Q: What does DFT (PBE) give for ordered SrZr$_{0.5}$Ti$_{0.5}$O$_3$ (space group P4mm)?
A: The volume per atom is 13.5 Å³ per atom.

Q: What does r2SCAN meta-GGA give for HgS (space group P63mc) (started as P63mc (form 1))?
A: The lattice parameter a is 4.200 angstrom, the lattice parameter c is 13.71 angstrom, the calculated density is 7.377 g/cm^3, the average distance from each atom to its closest neighbor is 2.570 angstrom and the shortest Hg nearest-neighbor distance is 2.570 angstrom.
Experiment gives HgS (cinnabar, P3121) a density of 8.09 g/cm³.

Task: estimate the rev-vdW-DF2 result for Ag$_2$CuIn (space group P3m1) (+6.75% shear strain between [11-20] and [0001]).
Answer: density of states within about 0.2 eV of the Fermi energy 0.282 states/eV per atom, Fermi velocity averaged over the Fermi surface 10.19 10⁵ m/s, ΔE vs. the undeformed cell 6.867 meV/atom and τ 1.613 GPa

Task: estimate the GLLB-SC result for α-quartz silicon(IV) oxide (space group P3$_2$21) (remark: doubtful).
Answer: directionally averaged hole effective mass (harmonic mean) 4.728 m_0

Task: estimate the r2SCAN meta-GGA result for CaP$_6$ (space group Pm$\bar{3}$m).
Answer: ΔE$_f$ 0.65 eV per atom

Q: What does PET-OMat-S (machine-learned potential) give for Ir$_3$Pd (space group Pm$\bar{3}$m)?
A: The bulk modulus K is 286 GPa.

Task: estimate the HSEsol result for As$_2$B$_3$GaN$_2$ (space group Pmm2) (at 4 GPa).
Answer: calculated lowest direct bandgap 1.440 eV

Task: estimate the PBEsol+D3 result for ordered In$_{0.4}$Al$_{0.6}$P$_{0.4}$As$_{0.6}$ (space group R3m).
Answer: effective mass of electrons 0.36 m_0

Task: estimate the PBEsol+U result for GeLi$_8$O$_8$Ti (space group Amm2).
Answer: effective mass of electrons 0.79 m_0

Task: estimate the HSE06@PBE result for BN$_2$Sb (space group Amm2).
Answer: calculated energy band gap 1.92 eV

Task: estimate the PET-OMat-S (machine-learned potential) result for Al$_4$Ir$_3$Rh (space group Im$\bar{3}$m).
Answer: ΔE$_f$ -0.99 eV per atom

Task: estimate the DFT (PBE) result for CoMnO$_5$Sr$_2$ (space group P4/mmm) (-1.2% uniaxial strain along [001]).
Answer: mean strain normal to the load axis 0.266 %

Task: estimate the PET-MAD-S 1.6 (machine-learned potential) result for Nb$_2$O$_6$PbSr (space group P4/mmm) (+2% uniaxial strain along [001]).
Answer: volume per atom 13.4 Å³ per atom

Task: estimate the DFT-LDA result for NbSiO4 (space group I-4m2) (remark: doubtful).
Answer: ΔE$_f$ -2.84 eV per atom

Q: What does DFT-LDA give for B1 zirconium(IV) carbide?
A: The density of states within about 0.2 eV of the Fermi energy is 0.153 states/eV per atom and the Fermi velocity averaged over the Fermi surface is 5.606 10⁵ m/s.

Q: What does GFN1-xTB (tight binding) give for ordered MoS$_{0.5}$Se$_{1.5}$ (space group P$\bar{6}$m2) (remark: doubtful: it relaxed to a cell whose proportions differ from the given one's by over 8%)?
A: The volume per atom is 19.6 Å³ per atom.

Q: What does DFT (PBEsol) give for GeHfO$_8$SiSn (space group Pmmm)?
A: The volume per atom is 10.7 Å³ per atom.

Task: estimate the B3LYP result for willemite-II trisilicon tetranitride (space group I$\bar{4}$3d).
Answer: calculated lowest direct bandgap 6.312 eV
In the lab, Si3N4 (γ, spinel, Fd-3m) shows a band gap of 5.05 eV (direct).

Task: estimate the DFT (PBE) result for ordered Cd$_{0.5}$Zn$_{0.5}$S$_{0.5}$Se$_{0.5}$ (space group P3m1) (-0.5% biaxial strain in the (0001) plane).
Answer: lattice parameter a 4.099 angstrom, lattice parameter c 6.783 angstrom, calculated density 4.859 g/cm^3, average distance from each atom to its closest neighbor 2.438 angstrom, distance from cadmium to the closest atom in its first coordination shell 2.545 angstrom and longest Cd bond length in the first coordination shell 2.674 angstrom

Q: What does r2SCAN meta-GGA give for YSc4InN6 (space group C2)?
A: The volume per atom is 12.1 Å³ per atom.

Task: estimate the SCAN result for Ge$_3$O$_8$Zr (space group P2/c) (P2/c order with 25% unlike pairs) (remark: doubtful: it includes the strain energy of another functional's geometry).
Answer: ΔE$_f$ -2.22 eV per atom

Q: What does PBEsol+D3 give for orthorhombic silicon(IV) selenide (remark: doubtful: it relaxed to a cell whose proportions differ from the given one's by over 8%)?
A: The lowest zone-centre optic mode frequency (negative when imaginary) is 64.50 1/cm.

Q: What does PET-MAD-S 1.6 (machine-learned potential) give for ordered Ga$_{0.75}$Al$_{0.25}$N (space group Pm)?
A: The volume per atom is 11.1 Å³ per atom.

Task: estimate the B3PW91 result for Ge4SSe3 (space group Pmm2) (at 1.5 GPa).
Answer: calculated energy band gap 1.21 eV
Experimentally, GeS0.25Se0.75 (alloy, Pnma) has a band gap of 1.27 eV (nanostructure, diffuse reflectance).

Q: What does DFT-LDA give for L10 NiPt (space group P4/mmm) (spins alternating (110) planes)?
A: The density of states within about 0.4 eV of the Fermi energy is 1.714 states/eV per atom and the maximum atom-resolved spin moment is 0.000 Bohr magnetons.
Measurements on Ni0.5Pt0.5 (alloy, Fm-3m) find an ordered moment of 0.28 μB (for Ni, magnetic diffuse neutron scattering).

Q: What does DFT (PBE) give for SiSmZn (space group P4/nmm)?
A: The calculated density is 6.419 g/cm^3, the average distance from each atom to its closest neighbor is 2.773 angstrom, the lattice parameter a is 4.225 angstrom, the lattice parameter c is 7.066 angstrom and the avg. NN distance at the Zn site (4 neighbors) is 2.613 angstrom.

Q: What does DFT (PBE) give for caesium lead fluoride (space group I4/mcm)?
A: The ΔE relative to Pm$\bar{3}$m is -4.41 meV/atom.

Task: estimate the DFT (PBEsol) result for triclinic nickel(II) metavanadate (+2% uniaxial strain along [001]).
Answer: volume per atom 10.6 Å³ per atom
Experimentally, unstrained NiV2O6 (P-1) has a volume of 10.88 Å³/atom (diffraction).

Q: What does DFT (PBEsol) give for MgCdZn2S4 (space group P3m1) (+1.5% uniaxial strain along [0001])?
A: The static dielectric constant ε$_0$ is 8.8.

Task: estimate the AM05 result for ordered Hf$_{0.25}$Zr$_{0.75}$O$_2$ (space group P$\bar{4}$2m).
Answer: effective mass of electrons 0.79 m_0

Q: What does DFT (PBEsol) give for wurtzite cadmium(II) selenide?
A: The lattice parameter a is 4.308 angstrom, the lattice parameter c is 7.031 angstrom, the calculated density is 5.625 g/cm^3, the average distance from each atom to its closest neighbor is 2.636 angstrom and the shortest Cd nearest-neighbor distance is 2.636 angstrom.
When CdSe (P63mc) is measured, a = 4.298, c = 7.002 Å (wurtzite, 298 K, X-ray diffraction) and the density is 5.67 g/cm³ (hexagonal).

Task: estimate the MACE-MPA-0 (machine-learned potential) result for Ag2TaNbO6 (space group R3).
Answer: bulk modulus K 123 GPa